Simulation summary

r2SCAN+U gives cubic barium nickel rhodium oxide Ba2NiRhO6 (space group Fm-3m) a B0 of 139 GPa.
r2SCAN predicts that triclinic B2 In2 Mg1 O6 (space group P-1) has a B0 of 93 GPa.
r2SCAN+rVV10 predicts that tetragonal mercury cadmium zinc selenide Hg2Cd2ZnSe5 (space group I-4m2) has a B0 of 55 GPa.
r2SCAN+rVV10 predicts that Ta5Se2 (space group I4/mmm) has a B0 of 89 GPa.
r2SCAN predicts that orthorhombic B1 C1 Ti2 (space group Cmcm) has a B0 of 226 GPa.
When ZrCo (Pm-3m) is measured, the bulk modulus is 140 GPa (polycrystal, 296 K, ultrasonic). r2SCAN predicts that B2 ZrCo (space group Pm-3m) has a B0 of 133 GPa.
r2SCAN predicts that Sr2MgCu4Ge3 (space group P-4m2) has a B0 of 73 GPa.
r2SCAN+U predicts that rhombohedral magnesium nickel aluminum oxide MgNiAl4O8 (space group R3m) has a B0 of 208 GPa.